First-principles data

Crystal, Space group, Case, Theory, Remark, Result, observed
O2 Ti1, "P3121, trigonal", -, DFT-PBEsol, -, volumetric mass density 2.245 g/cm3; unit-cell parameter a 5.712 angstrom; lattice parameter c 6.273 angstrom; mean interatomic distance between titanium and its 4 nearest neighbouring atoms 1.808 angstrom, "O2 Ti1 (rutile, P42/mnm): density = 4.3 g/cm³ (298 K)"
β-cristobalite SiO2, "I-42d, tetragonal", "neutral missing silicon atom (VSi), under +1% of biaxial strain in the (001) plane, 24-atom cell", MS2, -, net μ_spin per cell 4 μB; largest single-site spin moment (m_max) 0.517 μB, -
Co1 Mn2 O3, "Immm, orthorhombic", -, DFT-PBE, -, net magnetic moment μ 1.91 μB/atom, -
Al3 As1 Bi3 In3 P2, "Cm, monoclinic", -, r2SCAN+rVV10, -, compression modulus 55 GPa, -
Ga1 In2 P3, "P3m1, trigonal", "neutral missing indium atom (VIn) (site 1 of 2), 24-atom cell", DFT-PBEsol, -, calculated largest energy gap near the Fermi level 0.438 eV; calculated E_gap (HOMO-LUMO) 0.000 eV, -
Hf1 S1 Se1, "P3m1, trigonal", "neutral copper in an interstitial position (Cu_i), 27-atom cell, from the pure elements", PET-OMat-S (machine-learned potential), doubtful: it includes the strain energy of another functional's geometry, E_f 0.51 eV, -
wurtzite AlP, P63mc, "(10-10) surface, 6.7 Å film", DFT (r2SCAN), -, electron affinity 3.81 eV, -
Al3 As1 P2, "I-4m2, tetragonal", "(100) slab, 3.9 Å film", DFT-PBE, -, surface energy σ 0.66 J m-2, -
B2 N1 P1, "P3m1, trigonal", "(11-20) slab, 10.1 Å film", DFT (r2SCAN), -, ionization potential 4.63 eV, -
L12 AuAg3, "Pm-3m, cubic", "(111) slab, 7.0 Å film", EAM (force field), -, surface energy σ 0.94 J m-2, -
Hf2 O8 Si1 Sn1, "I-4m2, tetragonal", "neutral hafnium antisite on the tin site (HfSn), 48-atom cell", optB88-vdW, -, calculated largest energy gap near the Fermi level 3.731 eV; calculated E_gap (HOMO-LUMO) 3.731 eV, -
orthorhombic PdS2, -, -, rev-vdW-DF2, doubtful: it includes the strain energy of another functional's geometry, formation enthalpy -0.38 eV atom⁻¹, "formation enthalpy = -78 kJ/mol (give or take 0.044, at 298 K)"